Simulation summary

r2SCAN run on orthorhombic Cs3HF2 (space group Immm) finished: volume = 28.5 Å3/atom
rev-vdW-DF2 run on hexagonal WSi2 (space group P6422), (0001) surface, 4.4 Å film finished: electron work function = 4.74 eV [experiment: WSi2 (I4/mmm): work function 4.62 eV]
vdW-DF-cx run on orthorhombic ZnCaF4 (010) surface (space group Cmmm), 10.6 Å film finished: VBM depth below vacuum = 7.69 eV
LAK run on AlBN2 (space group Cm), (010) surface, 8.2 Å film (remark: doubtful: it includes the strain energy of another functional's geometry) finished: surface energy = 1.59 J m-2
PET-OMAD-S (machine-learned potential) run on monoclinic In2HgSe4 (space group C2) finished: volume = 28.2 Å3/atom [experiment: In2HgSe4 (I-4): volume 28.00 Å³/atom (diffraction)]
PBEsol run on orthorhombic HInO2 (space group Pmn21), neutral H vacancy defect (Vac_H), 32-atom cell finished: total spin moment ms of the cell = 1 μB, max. atomic spin moment ms = 0.435 μB
PBE+D3(BJ) run on rhombohedral Ce2TeI2 (space group R-3m), two-dimensional structure, 1 layer finished: N(E) within ~0.2 eV of EF = 2.585 states/eV per atom, spin polarization near the Fermi level = 81.89 %, max. atomic spin moment ms = 1.050 μB
LDA run on monoclinic ordered Bi2S0.5Se0.5Te2 (space group C2/m), two-dimensional structure, 1 layer finished: CBM depth below vacuum = 4.51 eV
PBEsol run on orthorhombic ordered NbW0.5Mo0.5 (010) surface (space group Cmm2), 6.9 Å film finished: electron work function = 4.33 eV
HSE06@PBE run on SnGeO4 (space group P21/c), (010) surface, 9.4 Å film finished: CBM depth below vacuum = 6.32 eV
PBE run on rhombohedral ordered Mg0.5Zn0.5SiO3 (space group R3), Ga at the Si position (Ga_Si) (site 2 of 2), 25% Ga finished: lattice parameter a = 4.877 angstrom, c = 13.89 angstrom, mean distance between the dopant and its 6 nearest neighbours = 1.971 angstrom, relative change in mean atomic volume = 3.660 %
r2SCAN+D4 run on ThSiO4 (space group I41/amd), (110) surface, 10.1 Å film finished: surface energy = 1.39 J m-2
r2SCAN run on Ca3WO6 (space group P21/c), Cl substituting for O (site 3 of 3), 4.17% Cl finished: total spin moment ms of the cell = 1 μB, max. atomic spin moment ms = 0.633 μB
PBE run on CoNiGe2 (space group Pmn21) finished: N(E) within ~0.4 eV of EF = 0.442 states/eV per atom
r2SCAN+rVV10 run on alpha-TiCl3, two-dimensional structure, 2 layers finished: VBM depth below vacuum = 5.62 eV
PBE run on GeSiCSn (space group P3m1), (11-20) surface, 3.7 Å film finished: CBM depth below vacuum = 4.01 eV
PW91 run on AlB2-type YSi2, neutral Si vacancy defect (Vac_Si), 24-atom cell finished: N(E) within ~0.4 eV of EF = 0.464 states/eV per atom
PBE+D3(BJ) run on monoclinic ZrHf2Se6 (space group C2/m), two-dimensional structure, 2 layers finished: energy of cleavage = 0.45 J m-2
r2SCAN run on SnSiO4 (space group Pmn21) finished: volume = 9.9 Å3/atom
PET-OMAD-S+D3(BJ) (machine-learned potential) run on trigonal Al6SbP2As3 (10-10) surface (space group P31m), 6.0 Å film finished: surface energy = 1.08 J m-2
LDA run on cubic Laves phase W2Hf finished: N(E) within ~0.4 eV of EF = 0.466 states/eV per atom
PBE+D3 run on rocksalt NaBr (001) surface, 5.9 Å film finished: VBM depth below vacuum = 6.51 eV
PBE+rVV10L run on NiAs-type NiBi (space group P63/mmc), (10-10) surface, 14.5 Å film finished: electron work function = 4.20 eV
rev-vdW-DF2 run on CdI2-type TiTe2, two-dimensional structure, 5 layers finished: energy of cleavage = 0.45 J m-2